Computed values

According to MACE-MPA-0 (machine-learned potential), LiIBr₂ [No. 194] has a cell volume per atom of 31.0 Å³/atom.
At the MS0 level, SrCO3 [R3m] (-0.75% biaxial strain in the (11-20) plane) shows a calculated band gap of 5.21 eV.
At the hybrid DFT (HSE06) level, LiAg$_{2}$NbSeS$_{3}$ [Cm, #8] shows a formation energy per atom of -0.82 eV atom⁻¹.
At the rVV10 level, HfSnPtSe$_{6}$ [Cm, #8] (on the lattice of TiSnPtSe6) shows a min. optical phonon freq. at Γ (imag. as negative) of 44.20 1/cm.
According to DFT (r2SCAN), Ti$_{3}$RePd$_{2}$ [P4/mmm, #123] has a density of 9.706 g/cm³, a mean NN distance of 2.701 angstrom, a unit cell dimension a of 3.097 angstrom, a c of 9.681 angstrom and an average distance from the Pd site to its 14 nearest neighbors of 2.927 angstrom.
At the HSEsol level, beta-TeO$_{3}$ (at 4 GPa) shows a calculated direct band gap of 3.112 eV.
At the DFT (r2SCAN) level, Mg$_{2}$Sc$_{2}$Ni [I4/mmm, #139] (-2% biaxial strain in the (001) plane) shows an out-of-plane strain ε$_{⊥}$ for the (001) orientation of 3.608 %.
At the hybrid DFT (HSE06) level, SnSi7 [I-42m] (-3% biaxial strain in the (001) plane, other dimensions held) shows a calculated direct band gap of 1.170 eV.
According to HSEsol, Au2Cu3 [I4/mmm] (at 3 GPa) has a cell volume per atom of 13.4 Å³/atom.
At the N12 level, zinc-blende CdSe [F-43m] (+1.5% uniaxial strain along [110]) shows an E(ε) − E(0) of 0.807 meV/atom and a uniaxial stress σ (positive in tension) of 0.693 GPa.
In experiments on GaAl2N3 (alloy, P63mc), the band gap is 4.87 eV (film, optical transmittance and reflectance). According to SCAN, GaAl$_{2}$N$_{3}$ [P-3m1, #164] (+2% uniaxial strain along [11-20]) has a calculated direct band gap of 4.585 eV.
According to WC, TaHfWMo [F-43m] has a calculated band gap of 0.00 eV.
At the PET-OMat-S (machine-learned potential) level, Sr2Ga2O5 [C2/m] shows a directionally averaged lattice thermal conductivity κ$_{L}$ at 300 K of 2.922 W m-1 K-1 and a κ$_{l}$,avg (300 K, no isotope scattering) of 2.925 W m-1 K-1.
According to SCAN, ordered ZrS$_{2}$Br$_{1.5}$Cl$_{0.5}$ [P1, #1] has a directionally averaged hole effective mass (harmonic mean) of 1.868 m_0.
At the DFT (r2SCAN) level, ordered Ba$_{0.25}$Sr$_{0.75}$AgIn [Pm, #6] shows a mean first-shell distance ⟨R⟩ for the Ag site of 2.934 angstrom.
According to DFT (r2SCAN), TiRuPt [P63/mmc] has a mean density of states in a window of roughly ±0.2 eV centred on E$_{F}$ of 0.586 states/eV per atom, a direction-averaged ω$_{p}$ of 4.011 eV, a Drude plasma frequency for light polarized in the basal plane of 3.475 eV, an ω$_{p}$ ∥ c of 4.912 eV, a ⟨ρλ⟩ (orientational average) of 13.47 10⁻¹⁶ Ω m² and an in-plane ρλ product of 16.48 10⁻¹⁶ Ω m².